First-principles data

Task: estimate the a search for surface states (r2SCAN) result for wurtzite BeO (remark: may differ on a face or cut of like energy).
Answer: computed energy depth to which empty surface states extend into the bandgap 1.85 eV, computed extension of filled surface states into the gap from the valence band edge 0.23 eV and computed combined extension of occupied and unoccupied surface states into the gap 2.09 eV

Task: estimate the hybrid DFT (HSE06) result for Ag2Cs2Te4Zr (C222, orthorhombic).
Answer: volume 38.1 Å^3/atom
In experiments on Ag2Cs2Te4Zr (C222), the volume is 35.74 Å³/atom (diffraction).

Q: What does an optimally tuned hybrid (PBE-based) give for Ag2CdGeS4 (Pmn21)?
A: The tuned short-range Fock exchange fraction α is 26.4 % and the spatial spread of the Wannier orbital on which the hybrid functional is tuned is 2.18 Å².

Q: What does r2SCAN+rVV10 give for BrCl2Cr (C2/m, monoclinic)?
A: The volume is 23.6 Å^3/atom.

Task: estimate the DFT (r2SCAN) result for the Ti2Zr (20-21) surface (P6/mmm, hexagonal).
Answer: surface energy 1.85 J/m2

Q: What does the study of adsorption in HSE06+D4 (starting from r2SCAN+rVV10's structures) give for the hexagonal GeSb4Te7 (0001) surface (P-3m1, trigonal) (remark: at this coverage)?
A: The HSE06+D4 adsorption energy of hydrogen is 0.65 eV.

Q: What does DFT (r2SCAN) give for a neutral Ni vacancy in NdNiGe (Pnma) (Ni-rich)?
A: The energy of formation is 0.85 eV.

Task: estimate the a search for surface states (r2SCAN) result for 3C-CSi.
Answer: computed energy depth to which empty surface states extend into the bandgap 0.57 eV, computed extension of filled surface states into the gap from the valence band edge 0.54 eV and computed combined extension of occupied and unoccupied surface states into the gap 1.10 eV

Q: What does DFT (r2SCAN) give for the CaNi6Zn6 (001) surface (Immm, orthorhombic) (no spin)?
A: The surface energy is 1.49 J/m2.

Task: estimate the hybrid DFT (HSE06) result for AsB7F56Sn16 (Cm, monoclinic).
Answer: computed band gap E_g 5.11 eV

Q: What does DFT (r2SCAN) give for ThSiS (I4/mmm) (no spin)?
A: The mass per unit volume is 7.37 g/cm3, the E_coh is 6.02 eV atom⁻¹ and the electronic DOS g(E_F) is 0.157 per eV per atom.
In experiments on ThSiS (tetragonal, P4/nmm), the density is 7.37 g/cm³ (powder, experimental density).

Q: What does DFT (r2SCAN) give for the CuK2Se4Ta (001) surface (Fddd, orthorhombic)?
A: The surface energy is 0.11 J/m2.

Task: estimate the DFT (r2SCAN) result for Mn3MoNi12 (P4/mmm, tetragonal).
Answer: bulk modulus K 201 GPa

Task: estimate the r2SCAN+rVV10 result for CdHgSeTe (R3m, rhombohedral).
Answer: mass per unit volume 6.83 g/cm3, decomposition energy (negative if stable) 41 meV/atom, E_coh 2.22 eV atom⁻¹ and electronic DOS g(E_F) 0.00 per eV per atom

Q: What does hybrid DFT (HSE06) give for Ag2GeS2Te (Cc, monoclinic)?
A: The computed band gap E_g is 1.42 eV.

Task: estimate the DFT (r2SCAN) result for DyRu2Si2 (I4/mmm).
Answer: elongation of the Wulff polyhedron 1, Wulff shape flatness 1.482, fractional area of the dominant set of symmetry-equivalent faces on the Wulff polyhedron 41 %, mean specific surface energy of the Wulff polyhedron 2.01 J/m2, E_form (5 nm NP) -0.714 eV atom⁻¹ and Wulff crystal sphericity 0.93

Q: What does DFT (PBEsol) give for the C3Ta2Ti (105) surface (Immm, orthorhombic)?
A: The surface energy is 2.42 J/m2.

Q: What does DFT (r2SCAN) give for Mn3CoSi4 (R3)?
A: The G-modulus is 107 GPa and the Young's modulus is 269 GPa.

Q: What does hybrid DFT (HSE06) give for AsInTe3 (Cmc2_1, orthorhombic)?
A: The computed band gap E_g is 0.74 eV.

Task: estimate the DD-RSH-CAM with spin-orbit coupling result for AgGaSe3Zn (I-42d, tetragonal).
Answer: computed excess of the smallest direct bandgap over the fundamental bandgap at the DD-RSH-CAM level 0.00 eV

Q: What does DFT-LDA give for GaMg3Rh3 (Cmmm, orthorhombic)?
A: The volume is 15.5 Å^3/atom.

Task: estimate the r2SCANh result for S2ScTl (P6_3/mmc, hexagonal).
Answer: volume 23.2 Å^3/atom

Task: estimate the DFT (PBEsol) result for Cr3N (P6_322, hexagonal).
Answer: bulk modulus K 294 GPa

Task: estimate the DFT (r2SCAN) result for Hf20BC4N15 (R3m) (no spin).
Answer: formation enthalpy -1.71 eV atom⁻¹